Compound; Space group; System; Method; Remark; Result; expt.
anatase-type stannic oxide; -; -; DFT (PBE); -; "calculated largest spacing between adjacent energy levels near the Fermi level 1.802 eV; calculated E_LUMO − E_HOMO 1.802 eV"; SnO2 (P42/mnm): band gap = 3.5 eV (n-type electrode)
hafnium orthosilicate (HfSiO4); #11; -; MACE-MPA-0 (machine-learned potential); -; average volume per atom 10.9 Å3/atom; HfSiO4 (I41/amd): volume = 10.73 Å³/atom (diffraction)
Hf3S4Se2; #12; -; PET-OMAD-S+D3(BJ) (machine-learned potential); -; lowest zone-center optical phonon frequency (negative if imaginary) 55.39 cm-1; -
β-trisilicon tetranitride; #176; (0001) facet, film thickness 4.4 Å; PBE+D3(BJ); -; electron affinity χ 4.60 eV; Si3N4 (amorphous): electron affinity = 2.1 eV
carbon (C); -; nitrogen at a substitutional site (N(C)) in a sheet, +1.5% in-plane biaxial strain, 12.5% N doping; DFT (PBE); -; calculated E_LUMO − E_HOMO 0.000 eV; -
In2GaAlN4; P3m1; (11-20) surface, 8.4 Å film; HSE06@PBE; -; calculated energy band gap 1.77 eV; -
Ga2SeS; #160; nanosheet, 4-layer stack; PBE+rVV10L; doubtful; IP 5.83 eV; -
Hf5Ga3 intermetallic; #193; -; DFT (PBE); doubtful: the average over energy may be far from the value at the Fermi level itself, and can even change the other way; N(E) within ~0.4 eV of EF 0.718 states/eV per atom; -
lautite (CuAsS); Pnma; (001) surface, 8.0 Å film; PBE+D4; -; calculated energy band gap 0.00 eV; -
tungsten monophosphide (WP); #186; (10-10) facet, film thickness 7.8 Å; WC; -; N(E) within ~0.4 eV of EF 0.824 states/eV per atom; -
palladium platinum germanide (PdPtGe); #1; neutral platinum-on-palladium antisite (Pt(Pd)) (site 3 of 3), supercell size: 27 atoms, reference: pure elements; r2SCAN meta-GGA; -; formation energy E_f 0.15 eV; -
RuIr intermetallic; #123; -; DFT (PBE); -; "N(E) within ~0.2 eV of EF 0.940 states/eV per atom; average electron speed at the Fermi level 6.647 10⁵ m/s"; -
Bi3Sb3Se3Te2S4; -; nanosheet; HSE06 hybrid DFT; doubtful: it includes the strain energy of another functional's geometry; alloy formation energy referenced to the corresponding BiSbSeTe2 and BiSbSeS2 sheets 1.660 meV/atom; -
indium gallium aluminum phosphide (InGaAl2P4); #8; (010) facet, film thickness 7.9 Å; DFT (PBEsol); -; "average nearest-neighbor distance 2.359 Å; slab thickness d between the centres of the outermost atoms 6.581 Å; shortest interatomic distance d_min 2.324 Å"; -
Si5C4Ge; #8; neutral interstitial copper (Cu(i)), supercell size: 30 atoms, reference: pure elements; PET-MAD-S 1.6 (machine-learned potential); -; formation energy E_f 4.09 eV; -
silicon dioxide (SiO2); #5; gallium incorporated on the silicon sublattice (Ga(Si)) (site 3 of 4), 25% Ga doping; DFT (PBE); -; "lattice parameter a 8.106 Å; b 12.13 Å; lattice constant c 5.025 Å; ⟨dNN⟩ (dopant site, 4-fold coordination) 1.841 Å; relative variation of the volume per atom 8.785 %"; -
GaAl5P4Sb2; #8; magnesium incorporated on the aluminum sublattice (Mg(Al)) (site 3 of 5), 20% Mg doping; DFT-LDA; doubtful; "total spin magnetic moment of the cell 0.000 Bohr magnetons; maximum site-projected spin moment 0.000 Bohr magnetons"; -
silicon monophosphide (SiP); -; arsenic incorporated on the phosphorus sublattice (As(P)) (site 3 of 3) in a sheet, 1/18 substitution; AM05; doubtful: it includes the strain energy of another functional's geometry; substitution energy 0.16 eV; -
Heusler LiPd2Ge; -; (110) facet, film thickness 4.2 Å; WC; doubtful: it includes the strain energy of another functional's geometry; E_surf 0.94 J/m2; -
InCu3O2; R-3m; -; BLYP; -; N(E) within ~0.2 eV of EF 0.070 states/eV per atom; -
zinc-blende aluminium nitride; -; cadmium incorporated on the aluminum sublattice (Cd(Al)), 1/27 substitution; mBJ; -; "total spin magnetic moment of the cell 1 Bohr magnetons; maximum site-projected spin moment 0.157 Bohr magnetons"; -
ZnIn2Te2Se2; #42; -; rSCAN; doubtful; conduction-band effective mass 0.20 m_e; -
Al6C3SeS2; #157; (10-10) facet, film thickness 15.5 Å; DFT (PBEsol); -; calculated energy band gap 1.46 eV; -
Ga4AlP4As; Imm2; (100) surface, 5.8 Å film; DFT (PBEsol); -; "average nearest-neighbor distance 2.353 Å; slab thickness d between the centres of the outermost atoms 4.473 Å; shortest interatomic distance d_min 2.325 Å"; -